First-principles data

[HSE06] erbium iridium iodide Er₆IrI₁₀ (P1̄) (remark: 4f levels left out): computed energy gap = 0.51 eV
[DD-RSH-CAM with spin-orbit coupling] hafnium zirconium oxide HfZrO₄ (P2₁): computed energy gap = 6.37 eV
[HSE06] barium gold oxide BaAu₂O₄ (Cmmm): computed energy gap = 3.09 eV
[GW (G₀W₀@r2SCAN)] Ruddlesden-Popper Ba₂SnO₄ (I4/mmm), start: r²SCAN: computed energy gap = 4.79 eV
[HSE06] Ge₃Sb₂O₉ (P6₃/m): computed energy gap = 4.53 eV
[HSE06] yttrium actinium gallium nitride YAcGaN₃ (C2/c): computed energy gap = 2.86 eV
[r2SCAN] thallium osmium oxide Tl₂OsO₅ (P2₁/c): computed energy gap = 0.98 eV
[r2SCAN+rVV10] sodium zinc gallium selenide NaZn₃GaSe₅ (P2₁3): computed energy gap = 1.80 eV
[r2SCAN+rVV10] Ca₂FeO₃I (P4/nmm): computed energy gap = 1.97 eV
[HSE06] WSb₂O₆ (P2₁/c): computed energy gap = 2.83 eV; vs lab value: WSb2O6 (P-1): band gap = 2.38 eV (nanostructure, UV-vis absorption edge of a suspension)
[r2SCAN] hafnium cadmium boride Hf₃Cd₄B₄ (P3̄m1): computed energy gap = 0.00 eV
[DD-r2SCANH with spin-orbit coupling] trirutile-type Al₂TeO₆: computed energy gap = 5.79 eV
[r2SCAN+U] Rb₂CoTe₃O₁₂ (P4₃32): computed energy gap = 1.42 eV
[B3LYP] SrCd11Zn11BeO24 (P1): computed energy gap = 2.10 eV
[DD-r2SCANH with spin-orbit coupling] sodium copper telluride NaCuTe (P6₃/mmc): computed energy gap = 1.72 eV
[HSE06] AgMg2InS4 (I-42m): computed energy gap = 2.85 eV
[HSE06+D3] Cd₆(SH)S₅Cl (P2₁/m): computed energy gap = 2.47 eV
[HSE06 with spin-orbit coupling] Ba4Bi2S7 (R-3m): computed energy gap = 0.93 eV
[r2SCAN] europium zirconium nitride Eu₄ZrN₄ (R3̄m): computed energy gap = 0.00 eV
[HSE06] ZnB₆N₆ (Pmm2): computed energy gap = 0.00 eV
[r2SCAN+rVV10] holmium niobium selenide HoNb₄Se₈ (P6₃/mmc) (remark: 4f levels left out): computed energy gap = 0.00 eV
[r2SCAN] thallium barium oxide Tl₂Ba₃O₆ (I4/mmm): computed energy gap = 0.00 eV
[r2SCAN] Sr2SnO4 (P42/ncm): computed energy gap = 3.60 eV; vs lab value: Sr2SnO4 (Cmce): optical gap = 4.6 eV (roughly, at an unstated temperature, by optical absorption)
[HSE06] ZnAlSiN₃ (P2₁): computed energy gap = 5.06 eV